First-principles data

Compound & Symmetry & Theory & V/N [Å^3/atom] & measured \\
\hline
Rb₂WS₄ & #62 & r2SCAN+rVV10 & 30 & volume 29.87 Å³/atom (diffraction) \\
AlSn₄Ta₃O₁₃ & #1 & r²SCAN & 14 & - \\
Cs₂SnF₄ & #42 & r²SCAN & 25 & - \\
Na₆HSe₂F & #225 & r2SCAN+rVV10 & 18 & - \\
Ga2S3 & Cm & r²SCAN & 22 & Ga2S3 (Cc): volume 21.34 Å³/atom (294 K, diffraction) \\
HgPb₃ & #221 & r²SCAN & 29 & - \\
Li₂InB₂ & #166 & r2SCAN+rVV10 & 13 & - \\
1T-TiSe₂ & - & optB86b-vdW & 21 & volume 21.80 Å³/atom (diffraction) \\
Hf₃Ni₃Sb₄ & #220 & r²SCAN & 18 & - \\
SrRh₃Tl₅ & #191 & r²SCAN & 25 & - \\
Ti₂WMoS₁₀ & #31 & rev-vdW-DF2 & 19 & - \\
NaOH & #160 & r²SCAN & 11 & NaOH (P21/m): volume 10.98 Å³/atom (diffraction) \\
BaPaNi₂P₂ & #164 & r²SCAN & 19 & - \\
Nb₂BeB₂ & #63 & r²SCAN & 11 & - \\
LuCu₂Si₂ & #139 & r²SCAN & 15 & - \\
CaThF₆ & #150 & HSE & 13 & - \\
Li2CaTiO4 & Pmn21 & r²SCAN & 12 & - \\
Ti2TaAgCd & I4mm & r²SCAN & 18 & - \\
CsBr2F & P2/m & r²SCAN & 34 & - \\
Ni₄Be₃Ge & #123 & GGA-PBEsol & 10 & - \\
NiAs-type PtPb & - & r²SCAN & 22 & volume 21.49 Å³/atom (diffraction) \\
HgPt₄Se₂S₃ & #15 & r2SCAN+rVV10 & 20 & - \\
Cs₃Au₃Se₄ & #12 & r2SCAN+rVV10 & 35 & - \\
LiMoIr6 & Pmm2 & r²SCAN & 14 & - \\